{"compound": "orthorhombic KP", "space_group": "P2_12_12_1, orthorhombic", "method": "HSE06 hybrid DFT", "net magnetization [μB per atom]": 0.00}
{"compound": "hexagonal CHf2Zn", "space_group": "P6_3/mmc, hexagonal", "system": "(20-21)-oriented surface", "method": "r2SCAN meta-GGA", "E_surf [J/m²]": 1.83}
{"compound": "monoclinic NaS8Sn4", "space_group": "C2/m, monoclinic", "system": "start: PBEsol", "method": "G0W0@PBEsol", "quasiparticle residue ZF at the Fermi surface in G₀W₀ starting from PBEsol": 0.624, "G0W0 band narrowing at the Fermi level (PBEsol starting point) [%]": -3, "occupied bandwidth from G₀W₀ on top of PBEsol [eV]": 0.41}
{"compound": "cubic Ba6CeO8", "space_group": "Fm-3m, cubic", "method": "r2SCAN meta-GGA", "cell volume per atom [Å³ per atom]": 21.7}
{"compound": "hexagonal BFe6Ge2", "space_group": "P-62m, hexagonal", "method": "r2SCAN meta-GGA", "E_form [eV atom⁻¹]": -0.11}
{"compound": "orthorhombic AlCaPt", "space_group": "Pnma, orthorhombic", "method": "r2SCAN meta-GGA", "cell volume per atom [Å³ per atom]": 19.9, "experimental value": "volume 19.82 Å³/atom (293 K, diffraction)"}
{"compound": "MgSn(BO3)2", "space_group": "R-3", "system": "(10-14) surface", "method": "r2SCAN meta-GGA", "E_surf [J/m²]": 1.06}
{"compound": "trigonal S7Sb4Si", "space_group": "P-3m1, trigonal", "method": "HSE06+D3", "cell volume per atom [Å³ per atom]": 21.9}
{"compound": "Sr3Pd3Sn", "space_group": "Cmcm", "system": "(021) surface", "method": "r2SCAN+rVV10", "work function φ [eV]": 2.76}
{"compound": "La3CoZn", "space_group": "C2/m", "system": "(010) surface, no spin", "method": "r2SCAN meta-GGA", "work function φ [eV]": 2.94}
{"compound": "tetragonal GeS4Si", "space_group": "I-4, tetragonal", "method": "TASK", "computed Eg,dir^TASK − Eg,fund^TASK [eV]": 0.21}
{"compound": "HfAg", "space_group": "P4/nmm", "method": "the bands' velocities (r2SCAN, with PBEsol's spin-orbit correction)", "plasma energy ħω_p calculated with r2SCAN, including any SOC shift [eV]": 4.34}
{"compound": "rhombohedral Bi2PbSe4", "space_group": "R-3m, rhombohedral", "method": "HSE06+D3", "remark": "without spin-orbit coupling", "computed Eg [eV]": 0.70, "experimental value": "band gap 0.32 eV"}
{"compound": "hexagonal As2PdSm2", "space_group": "P6_3/mmc, hexagonal", "method": "r2SCAN meta-GGA", "remark": "4f moments left out", "net magnetization [μB per atom]": 0.00}
{"compound": "spinel O4Rh2Zn", "method": "r2SCAN+rVV10", "modulus of rigidity [GPa]": 61, "tensile modulus [GPa]": 167}
{"compound": "cubic CuRhZr2", "space_group": "Fm-3m, cubic", "system": "(110)-oriented surface", "method": "r2SCAN+rVV10", "E_surf [J/m²]": 1.75}
{"compound": "Ge4TeS3", "space_group": "P-1", "system": "(001) surface", "method": "r2SCAN+rVV10", "E_surf [J/m²]": 0.23}
{"compound": "ZnMnO3", "space_group": "R-3", "method": "an independent-particle absorption spectrum (r2SCAN, shifted to HSE06's gap)", "computed absorption onset offset E_onset − Eg [eV]": 0.06, "optical birefringence at 589 nm": 0.110, "n at 589 nm": 2.57}
{"compound": "KNi2In9", "space_group": "P6/mmm", "method": "r2SCAN meta-GGA", "computed Eg [eV]": 0.00}
{"compound": "hexagonal IrNiZr", "space_group": "P6_3/mmc, hexagonal", "method": "r2SCAN meta-GGA", "modulus of rigidity [GPa]": 71, "tensile modulus [GPa]": 192}
{"compound": "rhombohedral CuMn3Ni2O24P6", "space_group": "R3, rhombohedral", "method": "HSE06 hybrid DFT", "computed direct band gap [eV]": 1.72}
{"compound": "orthorhombic CuPdS3Sb", "space_group": "P2_12_12_1, orthorhombic", "method": "HSE06 hybrid DFT", "computed direct band gap [eV]": 1.34}
{"compound": "CdP", "space_group": "Pbca", "system": "no spin", "method": "r2SCAN meta-GGA", "cell volume per atom [Å³ per atom]": 21.6}
{"compound": "rhombohedral MgO4Ti2", "space_group": "R3m, rhombohedral", "method": "r2SCAN+DMFT at 600 K with no U on the anions, paramagnetic", "lowest plasmon energy (DMFT, best-conducting or mean polarization) [eV]": 1.63}